Calculated properties

DFT-r2SCAN run on trimanganese tellurate (#148), -2.25% (11-20) biaxial strain, out-of-plane dimension fixed (remark: not the ground state) finished: largest spin moment on one atom = 4.526 μB, energy relative to the unstrained cell = 13.13 meV/atom, mean in-plane stress, positive in tension = -7.818 GPa
PBE+U run on rubidium chromium fluoride RbCr3F10 (#51) finished: largest spin moment on one atom = 2.910 μB
DFT-HSE06 run on barium manganese chromium oxide Ba2MnCrO6 (#123) (remark: not the ground state) finished: largest spin moment on one atom = 2.853 μB
PBE+U run on GdMn8Fe4 intermetallic (#139) finished: largest spin moment on one atom = 6.990 μB
DFT-PBE run on Fe7P6As (#36) finished: largest spin moment on one atom = 0.790 μB
DFT-r2SCAN run on MgCo2SnO6 (Amm2) finished: largest spin moment on one atom = 2.850 μB
DFT-r2SCAN run on barium monoferrite (BaFe2S4), +1.6% equibiaxial strain in (001) finished: largest spin moment on one atom = 3.257 μB, energy relative to the unstrained cell = 2.460 meV/atom, mean in-plane stress, positive in tension = 1.139 GPa
DFT-PBEsol run on strontium lanthanum iron oxide SrLa2FeO6 (#148) finished: largest spin moment on one atom = 1.744 μB
DFT-PBE run on Zr8FeCo3 intermetallic (#21) finished: largest spin moment on one atom = 0.000 μB
DFT-PBEsol run on spinel MnIn2O4 finished: largest spin moment on one atom = 3.933 μB
DFT-PBE run on titanium vanadium oxide TiVO4 (#8), ε_[010] = +3%, uniaxial finished: largest spin moment on one atom = 1.005 μB, energy relative to the unstrained cell = 7.082 meV/atom, uniaxial stress, positive in tension = 6.502 GPa
DFT-PBEsol run on manganese monosulfide (#119), -2.25% equibiaxial strain in (001) finished: largest spin moment on one atom = 3.858 μB; vs experimental value: unstrained MnS (α, Fm-3m): ordered moment 5 μB (for Mn, 4.2 K)
DFT-PBE run on MnBr2 (C2/m) finished: largest spin moment on one atom = 4.287 μB; vs experimental value: MnBr2 (trigonal, P-3m1): ordered moment 5 μB (for Mn, 1.35 K)
DFT-PBEsol run on EuTiO3 (Pm-3m), on the lattice of LaTiO3 finished: largest spin moment on one atom = 6.495 μB
DFT-PBE run on tungsten manganese carbide W2MnC2 (#127) finished: largest spin moment on one atom = 1.700 μB
AM05 run on copper nickel oxide CuNi2O4 (#227) finished: largest spin moment on one atom = 0.001 μB
DFT-r2SCAN run on sodium titanium manganese fluoride Na6Ti2MnF18 (#164) finished: largest spin moment on one atom = 2.830 μB
PBEsol+U run on Ba4AlFeNb2O12 (#38), ε_[010] = +4.5%, uniaxial finished: largest spin moment on one atom = 4.215 μB
optB88-vdW run on VBrCl (#8), ε_[100] = -0.5%, uniaxial finished: largest spin moment on one atom = 2.720 μB
PBE+U run on Y2CoMnO6 (P21/c) finished: largest spin moment on one atom = 3.260 μB
DFT-HSE06 run on tungsten vanadium sulfide WVS4 (#65) finished: largest spin moment on one atom = 1.449 μB
PBE+U run on lithium nickel titanium oxide Li3Ni3TiO8 (#15) finished: largest spin moment on one atom = 1.750 μB
DFT-r2SCAN run on manganese nickel vanadium oxide MnNiVO4 (#63) finished: largest spin moment on one atom = 4.490 μB
PBE+U run on alpha-manganese(II) selenide (#225) (remark: not the ground state) finished: largest spin moment on one atom = 4.441 μB
DFT-PBEsol run on 4H-barium manganese trioxide (#194) (remark: not the ground state) finished: largest spin moment on one atom = 2.388 μB; vs experimental value: BaMnO3 (P63cm): ordered moment 1.31 μB (for Mn, at 1.7 K, by neutron diffraction, on a powder)
DFT-PBE run on Bi2TiFeO6 (Amm2), -4.5% biaxial strain in the (001) plane, other dimensions held finished: largest spin moment on one atom = 3.369 μB, energy relative to the unstrained cell = 46.33 meV/atom, mean in-plane stress, positive in tension = -10.96 GPa
DFT-PBEsol run on CrF3 (R-3c) finished: largest spin moment on one atom = 2.718 μB; vs experimental value: ordered moment 3 μB (rhombohedral VF3 type, for Cr, neutron diffraction)
PBE+U run on magnesium manganese zinc oxide MgMnZn8O10 (#156) finished: largest spin moment on one atom = 4.560 μB
DFT-PBEsol run on SrV2P4O14 (P-1) finished: largest spin moment on one atom = 1.872 μB
DFT-PBE run on BaSrReSnO6 (#156), constrained to the BaSrMnSnO6 lattice (remark: doubtful) finished: largest spin moment on one atom = 2.276 μB
DFT-PBE run on CuAl2O4 (Fd-3m) (remark: not the ground state) finished: largest spin moment on one atom = 0.644 μB
r2SCAN+rVV10 run on mercury thiochromite (#227), ε_[001] = -3%, uniaxial finished: largest spin moment on one atom = 3.026 μB; vs experimental value: unstrained HgCr2S4 (Fd-3m): ordered moment 2.7 μB (for Cr, 1.5 K, neutron powder diffraction)